DFT results

Formula; Symmetry; Method; Formation energy [eV/atom]; experiment
rhombohedral Be7LiOs2Si2; R3m; r²SCAN; -0.23; -
orthorhombic BaIn4Ir; Pmma; r²SCAN; -0.48; -
orthorhombic BiBrO2Sr; Cmcm; r²SCAN; -2.14; -
K2Au3; Immm; r2SCAN+rVV10; -0.31; -
orthorhombic AlC2LiN4; Pnnm; LDA; -0.73; -
delta′-Ti2N; I41/amd; PBEsol; -1.44; Ti2N (P42/mnm): formation enthalpy = -397.4 kJ/mol (handbook value quoted as experimental)
tetragonal NiSiTa4; I422; LDA; -0.47; -
orthorhombic HoNiSi3; Cmmm; r²SCAN; -0.71; -
Zn2HfTiN4; I-4; r²SCAN; -1.07; -
orthorhombic Al2Mo2Si4Tc; C222; PBEsol; -0.57; -
hexagonal Li2N2Nb; P63/mmc; r²SCAN; -0.98; -
monoclinic Br4NbS4V; C2; r2SCAN+rVV10; -0.90; -
CaSnO3; R-3; HSE06; -2.30; -
tetragonal N2ScTa; I41/amd; r²SCAN; -1.70; -
cubic GaHgLiMg; F-43m; r²SCAN; -0.23; -
tetragonal HTl6Y; P4/nmm; r2SCAN+rVV10; -0.18; -
cubic iridium diselenide; Pa-3; r²SCAN; -0.29; -
cubic Cl6CsThTl; F-43m; r2SCAN+rVV10; -2.23; -
rhombohedral cesium dichloroiodide; R-3m; HSE06+D3; -1.33; formation enthalpy = -511 kJ/mol (powder, reaction calorimetry with aqueous silver nitrate)
trigonal Cl6HfZr; P-31m; r2SCAN+D4; -2.07; -
ErCCl; C2/m; r2SCAN+rVV10; -1.56; -
tetragonal ClFLu2O2; P4/nmm; optB86b-vdW; -3.58; -
monoclinic AuNaTe2; P21/c; r2SCAN+rVV10; -0.35; -
cubic AgCeCl6Rb2; Fm-3m; r2SCAN+rVV10; -2.12; -